First-principles data

r2SCAN+rVV10 predicts that O9 Ti4 Tl2 (space group P1̄, #2) has a volume of 14 Å³/atom. In experiments on O9 Ti4 Tl2 (C2/m), the volume is 13.78 Å³/atom (diffraction).
HSE predicts that double perovskite Ba₂CaMoO₆ has a computed least direct gap of 3.51 eV and a computed band gap with spin-orbit coupling of 3.45 eV.
r2SCAN+rVV10 predicts that Ag1 Cs5 I4 (space group P4/m, #83) has a formation energy of -1.4 eV/atom.
r²SCAN predicts that B1 N1 Ti2 (space group P3̄m1, #164) has a density of 4.88 g/cm³, an energy above competing phases of 80 meV/atom, a cohesive energy of 6.47 eV/atom and a states at Fermi level of 0.45 per eV per atom.
r2SCAN+rVV10 gives Cs4 Se3 Zn1 (space group P1̄, #2) a shear modulus of 5 GPa and a Young's modulus of 13 GPa.
r²SCAN gives Ga4 In1 O15 Sc3 Ti1 Zn1 (space group P2₁, #4) a static dielectric constant of 17.
r²SCAN predicts that the (321) surface of SrNi2P4 (space group I4/mmm) (no spin) has a surface energy of 0.8 J/m2.
the RPA on parting layers (on PBEsol's orbitals, with r2SCAN+D4's spacing and relaxation) predicts that As1 H2 Li1 O4 (space group C2/c, #15) has an exfoliation energy by the RPA of 37.7 meV/Å².